Computed values

1. monoclinic Al2Pt3Cu3Ni2 (space group Pm, No. 6): r²SCAN net magnetic moment 0.16 μB per atom
2. XeC2O4F2 (space group C2/m), -4.5% biaxial strain in the (100) plane, other dimensions held: r2SCAN+D3(BJ) (remark: doubtful) hole mass (harmonic mean over directions) 3.949 m_e
3. orthorhombic InCu3SrS4 (space group Ama2, No. 40): rSCAN calculated band gap 0.98 eV
4. tetragonal C4H12Br2CuN20 (space group P4nc, No. 104), cell parameters taken from C4H12Cl2CuN20: HISS calculated band gap 4.09 eV
5. BSe (space group R-3m): r2SCAN+D3(BJ) calculated smallest direct gap 3.284 eV
6. Mo2Ru5 (space group R-3m): r²SCAN density of states within about 0.2 eV of the Fermi level 1.110 states/eV per atom
7. Ni2AgAl5 (space group Imm2): GGA-PBEsol formation energy -0.21 eV per atom
8. InSe, sheet, +1.6% uniaxial strain along a shortest lattice vector: PBE0@PBE ionization potential 6.70 eV
9. tetragonal Rh6MnTa (space group P4/mmm, No. 123): GGA-PBEsol volume 13.8 Å³ per atom
10. C12H12Cl4AuN2 (space group P-1): HSE06+D3(BJ) (remark: doubtful: it includes the strain energy of another functional's geometry) formation energy -0.16 eV per atom
11. monoclinic TiRuBi2O6 (space group C2/m, No. 12), under 16 GPa pressure: SCAN density of states within about 0.2 eV of the Fermi level 0.289 states/eV per atom
12. tetragonal NbTe4 (space group P4/mcc, No. 124), uniaxially strained by +2.25% along [001]: HSEsol calculated band gap 0.00 eV [experiment: unstrained NbTe4 (P4/mcc): band gap 0 eV (metallic, no gap)]
13. monoclinic C3H3ClN2O3 (space group P21/m, No. 11): rVV10 calculated band gap 2.89 eV
14. tetragonal ordered InP0.5Sb0.5 (space group P-4m2, No. 115), under 1.5 GPa pressure: MACE-MPA-0 (machine-learned potential) volume 24.5 Å³ per atom
15. cubic As4GeS8 (space group F-43m, No. 216), under 4.5 GPa pressure: TASK hole mass (harmonic mean over directions) 0.607 m_e, median energy of the optical transitions 4.402 eV
16. LaAgSbF (space group P4/nmm): PBEsol+D3(BJ) density of states within about 0.2 eV of the Fermi level 0.037 states/eV per atom
17. hexagonal PtZr3Hf3Sb2 (space group P-62m, No. 189): r2SCAN+rVV10 calculated band gap 0.00 eV
18. hexagonal Mo6HfP4 (space group P-6m2, No. 187), under 6 GPa pressure: HSEsol volume 14.0 Å³ per atom
19. SnTe (space group F-43m): MS-B86bl energy relative to the I4/mmm structure 213.4 meV/atom
20. tetragonal Nb3C2 (space group P4/mbm, No. 127): r²SCAN formation energy -0.29 eV per atom
21. tetragonal Pb4CdS3Se2 (space group I4/mmm, No. 139), cell parameters taken from MgPb4S3Se2: HISS+SOC calculated smallest direct gap 0.916 eV
22. hexagonal CoNi3 (space group P63/mmc, No. 194), under biaxial strain of +2.4% in the (0001) plane, other dimensions fixed: r²SCAN density of states within about 0.2 eV of the Fermi level 1.304 states/eV per atom, spin polarisation near the Fermi level -78.19 %, largest spin moment on one atom 2.104 μB, energy relative to the unstrained cell 18.70 meV/atom, mean in-plane stress, positive in tension 11.15 GPa [experiment: unstrained CoNi3 (Fm-3m): ordered moment 1.9 μB (for Co, neutron diffraction)]
23. AgF2H (space group R-3m), -1% biaxial strain in the (0001) plane: PET-OMat-S+D3(BJ) (machine-learned potential) energy relative to the unstrained cell 0.286 meV/atom, mean in-plane stress, positive in tension -0.315 GPa
24. hexagonal Pd2ZrMg (space group P63/mmc, No. 194): EAM (force field) (remark: doubtful: it relaxed to a cell whose proportions differ from the given one's by over 8%; without LO-TO splitting) highest zone-center phonon frequency 353 cm⁻¹
25. triclinic Cu13Pd2 (space group P-1, No. 2), (001) in-plane biaxial strain of +1.5%: r²SCAN volume 12.1 Å³ per atom
26. monoclinic Zr2HfSTe5 (space group Cm, No. 8), (001) in-plane biaxial strain of +0.5%: rev-vdW-DF2 density of states within about 0.2 eV of the Fermi level 0.257 states/eV per atom, energy relative to the unstrained cell 0.214 meV/atom, mean in-plane stress, positive in tension 0.260 GPa
27. orthorhombic Ni2PdPtFe4 (space group Cmmm, No. 65), under 2.5 GPa pressure: r2SCAN+rVV10 density of states within about 0.2 eV of the Fermi level 0.607 states/eV per atom, spin polarisation near the Fermi level -54.03 %, largest spin moment on one atom 3.092 μB, orbital moment of the most magnetic element 0.051 μB
28. cubic Fe2Hf (space group Fd-3m, No. 227): GGA-PBEsol net magnetic moment 1.00 μB per atom [experiment: saturation moment per atom 1.12 μB (4.2 K, saturation magnetization)]
29. tetragonal Fe4UC4 (space group I4/m, No. 87): GGA-PBEsol (remark: doubtful: the cell is unstable against strain in DFT) elastic constant C11 183.1 GPa, elastic constant C12 369.7 GPa, elastic constant C13 194.7 GPa, elastic constant C33 351.8 GPa, elastic constant C44 127.0 GPa
30. cubic SiO2 (space group Ia-3d, No. 230): r²SCAN static dielectric constant 3.4 [experiment: SiO2 (amorphous, vitreous silica): static permittivity 3.8 (293 K)]
31. orthorhombic SnAuZr (space group Pnma, No. 62): GGA-PBEsol density 11.17 g/cm³, mean distance to the nearest neighbour 2.788 Å, lattice constant a 6.611 Å, lattice constant b 4.537 Å, lattice constant c 8.069 Å, mean distance from the Au site to its 10 nearest neighbours 2.983 Å
32. tetragonal NiLiO2 (space group I41/amd, No. 141): GGA-PBEsol formation energy -1.37 eV per atom [experiment: NiLiO2 (R-3m): formation enthalpy -593.2 kJ/mol (powder, 298 K, high-temperature oxide melt drop solution calorimetry)]